First-principles data

KLaZr2O6 [#25]
functional: DFT (r2SCAN)
volume: 14 Å³/atom

Cs2TiCl6 [Fm-3m], at 3 GPa
functional: PET-OMat-S+D3(BJ) (machine-learned potential)
volume: 26 Å³/atom
measured: Cs2TiCl6 (Fm-3m) at ambient pressure: volume = 29.64 Å³/atom (diffraction)

Ba2ZrTiO6 [#225], uniaxial strain ε = -1.5% along [110]
functional: WC
mean electron mass: 0.56 m_e

Bi2TaSbO8 [#8], ε_biax = +1.5% in the (010) plane
functional: DFT (PBEsol)
volume: 14 Å³/atom

HfSSe, two-dimensional structure
functional: hybrid DFT (HSE06)
remark: doubtful
ionization energy: 6.2 eV

TlAlPAs [#25]
functional: PET-OMAD-S (machine-learned potential)
remark: without LO-TO splitting
top optical phonon: 397 cm-1

GaB3N2P2 [#25]
functional: PET-OMat-S (machine-learned potential)
remark: doubtful: it includes the strain energy of another functional's geometry
energy of formation: -0.1 eV/atom

TaBSn2 [#156]
functional: DFT (PBEsol)
remark: without LO-TO splitting
top optical phonon: 457 cm-1